Compound & Space group & Case & Functional & Remark & Result & measured \\
\hline
2H-MoTe2 & P63/mmc & - & HSE03 & - & calculated energy band gap 1.05 eV & band gap 0.83 eV (2H hexagonal) \\
C3 Hf1 Mo1 Ti1 & Imm2, #44 & - & r2SCAN & - & density of electronic states g(E) within roughly 0.2 eV on either side of the Fermi level 0.316 states/eV per atom; ħω_p (directional average) 5.102 eV; direction-averaged ρλ 11.50 10⁻¹⁶ Ω m² & - \\
Cu2 S1 Se5 Sn2 Y2 & P1, #1 & - & PBEsol & - & bulk modulus 43 GPa & - \\
V2AlC MAX phase & P63/mmc & -1% biaxial strain in the (10-10) plane & HISS & - & mean atomic volume 11.2 Å^3/atom & - \\
Sc2SiGeTe6 & R3 & - & MACE-MPA-0+D3(BJ) (machine-learned potential) & - & softest optical mode frequency at q = 0 (negative if unstable) 58.83 1/cm & - \\
Ga1 P1 S2 Se2 & C2, #5 & - & LDA & without LO-TO splitting & highest-frequency Γ mode without LO–TO splitting 531 1/cm & - \\
F5 Ga1 In2 & I4mm, #107 & +1% strain applied along the [110] axis & GW (G₀W₀@r2SCAN) & - & calculated minimum direct energy gap 4.982 eV & - \\
manganese aluminum (MnAl) & Pm$\bar{3}$m, #221 & -0.8% isotropic strain within the (110) plane & LDA & - & density of electronic states g(E) within roughly 0.2 eV on either side of the Fermi level 1.089 states/eV per atom; average Fermi velocity 2.698 10⁵ m/s; degree of spin polarisation around E$_F$ -82.23 %; largest atomic spin magnetic moment 1.746 Bohr magnetons; avg. in-plane stress (+ = tension) -2.814 GPa & unstrained MnAl (τ, P4/mmm): ordered moment 1.94 μB (for Mn) \\
Cd1 Mg1 S4 Zn2 & R3m, #160 & - & PBEsol & - & ε(0) 8.7 & - \\
Ga1 In1 Te3 & Cmc2$_1$, #36 & - & LDA & - & calculated energy band gap 0.33 eV & - \\
Ru1 W3 & Pm$\bar{3}$n, #223 & - & r2SCAN & - & bulk modulus 322 GPa & - \\
In1 Mg1 Zr2 & P4/mmm, #123 & - & BLYP & - & calculated energy band gap 0.00 eV & - \\
Al4 Co1 Ir1 Ni2 & Pmmm, #47 & - & SevenNet-l3i5 (machine-learned potential) & - & mean atomic volume 12.5 Å^3/atom & - \\
Au1 O2 Rb1 & Cmcm, #63 & - & r2SCAN+D3(BJ)-ATM & - & formation energy -0.90 eV/atom & - \\
Zr2TaSi6 & C222 & - & PET-OMat-S (machine-learned potential) & - & formation energy -0.49 eV/atom & - \\
Ba3 O6 Pd2 Ra1 & C2, #5 & - & HSE06 & - & mean atomic volume 17.7 Å^3/atom & - \\
Mo2 Nb1 Ru1 & Ama2, #40 & - & vdW-DF-cx & - & density of electronic states g(E) within roughly 0.2 eV on either side of the Fermi level 0.960 states/eV per atom & - \\
Mo1 Nb1 Si8 W2 & Cmmm, #65 & - & PBEsol & - & softest optical mode frequency at q = 0 (negative if unstable) 146.8 1/cm; electron-phonon coupling strength λ 0.213; electron mean free path at room temperature 11.30 nm & - \\
Cs1 H6 In1 Li1 Rb1 & P3m1, #156 & (0001)-plane biaxial strain: +1.6%, cell clamped out of plane & HSE06 & - & calculated minimum direct energy gap 2.657 eV & - \\
Ba1 Ca1 O6 Se1 Sr1 & F$\bar{4}$3m, #216 & - & r2SCAN & - & mean atomic volume 13.4 Å^3/atom & - \\
Cu3 Ta1 & Pm$\bar{3}$m, #221 & - & HSE06 & - & softest optical mode frequency at q = 0 (negative if unstable) 88.67 1/cm & - \\
Ge2 La1 Mg1 & P4/mmm, #123 & at the lattice parameters of MgLaSn$_2$ & optPBE-vdW & without LO-TO splitting & highest-frequency Γ mode without LO–TO splitting 161 1/cm & - \\
Al7 As3 P2 Sb2 & R3m, #160 & - & PBEsol+D3(BJ) & doubtful: the gap is so narrow that the bands may be inverted & CBM effective mass 0.33 m0 & - \\
Ge1 Ir1 Ti1 & F$\bar{4}$3m, #216 & - & PBEsol & doubtful & ρ(300 K) 102.0 μΩ·cm & - \\
V2 W3 Zr2 & R$\bar{3}$m, #166 & - & SevenNet-0 (machine-learned potential) & - & G$_{VRH}$ 22.94 GPa; Young's modulus (Voigt–Reuss–Hill average) 66.20 GPa; C$_{11}$ 226.0 GPa; C$_{12}$ 172.4 GPa; C$_{13}$ 174.8 GPa; C$_{33}$ 257.8 GPa & - \\
Fe1 Nb3 & Fm$\bar{3}$m, #225 & - & HISS & doubtful: a missing or small moment may come from starting with too little spin, or none & softest optical mode frequency at q = 0 (negative if unstable) 200.8 1/cm & - \\
ordered In$_{0.5}$Al$_{0.5}$N & R$\bar{3}$m, #166 & +1.2% isotropic strain within the (0001) plane & PBEsol & - & softest optical mode frequency at q = 0 (negative if unstable) 180.4 1/cm & - \\
Au1 Cu1 & Pm$\bar{3}$m, #221 & - & rSCAN & - & density of electronic states g(E) within roughly 0.2 eV on either side of the Fermi level 0.275 states/eV per atom; average Fermi velocity 13.04 10⁵ m/s & - \\
Mg2SiGePSb3 & P1 & - & HSEsol & - & CBM effective mass 0.38 m0 & - \\
As4 B1 In3 & Pmm2, #25 & - & PBEsol & - & mean atomic volume 23.9 Å^3/atom & - \\
Ag2 Ge1 Te4 Zn1 & I$\bar{4}$, #82 & - & r2SCAN & - & lattice parameter a 6.355 angstrom; unit-cell parameter c 12.10 angstrom; density 5.874 g/cm^3; average nearest-neighbour interatomic distance 2.667 angstrom & - \\
Bi1 In1 Ni1 & F$\bar{4}$3m, #216 & - & PBEsol+DMFT & - & maximum long-time d-shell magnetic moment in the paramagnetic phase 0.049 Bohr magnetons; largest instantaneous d-shell magnetic moment 0.947 Bohr magnetons; mass enhancement factor 1.186 & - \\